chalcopyrite MgSiN₂ (I-42d, no. 122)
functional: PBEsol
lattice constant a: 4.609 Å
lattice constant c: 7.991 Å
density: 3.146 g/cm³
mean distance to the nearest neighbour: 1.839 Å
shortest distance from Mg to its first shell of neighbours: 2.097 Å
longest distance from Mg to its first shell of neighbours: 2.097 Å
experiment: MgSiN2 (Pna21): density = 3140 kg/m³ (ceramic, 300 K)

RuCoAl₂ (Fm-3m, no. 225)
functional: MACE-MPA-0 (machine-learned potential)
formation energy: -0.7 eV/atom

CaZrO2Se (P4/mmm)
functional: SCAN
volume: 18 Å³/atom

α-NaFeO2-type SrHfN₂
functional: PET-OMat-S (machine-learned potential)
elastic constant C44: 97.09 GPa
Poisson's ratio (Hill average): 0.207
longitudinal speed of sound in a polycrystal: 5.936 km/s
transverse speed of sound in a polycrystal: 3.609 km/s
elastic Debye temperature: 487.5 K

Ga₄AlP₂As₃ (R3m, no. 160), +1% biaxial strain parallel to (0001), zero out-of-plane strain
functional: PBEsol
computed band gap: 0.8 eV

face-centered cubic Pt, +2.4% biaxial strain parallel to (111), zero out-of-plane strain
functional: BLYP
computed band gap: 0.0 eV
experiment: unstrained Pt (Fm-3m): band gap = 0 eV (a metal, no gap)

tetragonal KHF₂, ε_[100] = +1.5%, uniaxial
functional: PBE
energy relative to the unstrained cell: 0.172 meV/atom
uniaxial stress, positive in tension: 0.493 GPa

CrMnSe2 (P-3m1), at 5 GPa
functional: LDA
remark: not the ground state
density of states within about 0.2 eV of the Fermi level: 0.583 states/eV per atom
spin polarisation near the Fermi level: -34.25 %
largest spin moment on one atom: 3.648 μB

CoPtAl₂ (P4/mmm, no. 123), (001) plane strained biaxially by +1%
functional: r²SCAN
density of states within about 0.2 eV of the Fermi level: 0.280 states/eV per atom
mean Fermi velocity: 8.050 10⁵ m/s
spin polarisation near the Fermi level: 23.17 %
largest spin moment on one atom: 1.020 μB

ScAl₃O₆ (Cm, no. 8)
functional: optB86b-vdW
remark: doubtful
mean electron effective mass: 1.66 m_e

hexagonal Ge₂Sb₂Te₅, ε_[1-100] = +2%, uniaxial
functional: rev-vdW-DF2
mean transverse strain: -0.587 %

WMoS₂Se₂ (P3m1, no. 156), (0001) plane strained biaxially by -1.5%
functional: PBE+D3(BJ)
lowest optical phonon at the zone centre (negative if imaginary): 31.72 cm⁻¹
mean electronic relative permittivity: 13.04
long-wavelength refractive index (mean over directions): 3.611

HfTa₃O₈ (C2/m, no. 12), lattice parameters set to HfTi₃O₈ values
functional: r²SCAN
density of states within about 0.4 eV of the Fermi level: 0.475 states/eV per atom

Ga₂AlN₃ (Immm, no. 71)
functional: LDA
hole mass (harmonic mean over directions): 0.585 m_e

Fe₃CoB₂ (Fmm2, no. 42), +1.6% biaxial strain parallel to (010), zero out-of-plane strain
functional: PET-OMat-S (machine-learned potential)
energy relative to the unstrained cell: 7.428 meV/atom
mean in-plane stress, positive in tension: 7.978 GPa

Na₂H₂OSe (Pm, no. 6), P = 4 GPa
functional: LDA
mean electron effective mass: 0.32 m_e

Ge₅Si₃ (P3m1, no. 156)
functional: HSE06
remark: doubtful: the step to a band edge, which was taken from another method's bands, may not hold here
computed band gap: 0.9 eV

Sc₂InAlN₄ (C2/m, no. 12)
functional: PET-OMat-S (machine-learned potential)
formation energy: -1.1 eV/atom

PdNiGeSi (P2₁/m, no. 11), (001) plane strained biaxially by +4.5%
functional: PBE
lattice constant a: 5.735 Å
lattice constant b: 3.605 Å
lattice constant c: 5.789 Å
density: 7.378 g/cm³
mean distance to the nearest neighbour: 2.409 Å
shortest distance from Pd to its first shell of neighbours: 2.486 Å

HfN (P6₃/mmc, no. 194)
functional: PBEsol
density of states within about 0.2 eV of the Fermi level: 0.253 states/eV per atom
mean Fermi velocity: 5.175 10⁵ m/s

CoCO3 (R-3c)
functional: MACE-MPA-0 (machine-learned potential)
lowest optical phonon at the zone centre (negative if imaginary): 132.4 cm⁻¹

TaNb₄P₅ (P-6m2, no. 187)
functional: PET-OMat-S (machine-learned potential)
lowest optical phonon at the zone centre (negative if imaginary): 90.90 cm⁻¹

KAgFeO₂ (Cccm, no. 66)
functional: PBE+U
net magnetic moment: 0.0 μB/atom

VSe₂ (P-3m1, no. 164), lattice parameters set to SnSe₂ values
functional: LDA
density of states within about 0.2 eV of the Fermi level: 1.203 states/eV per atom
spin polarisation near the Fermi level: 84.16 %
largest spin moment on one atom: 1.256 μB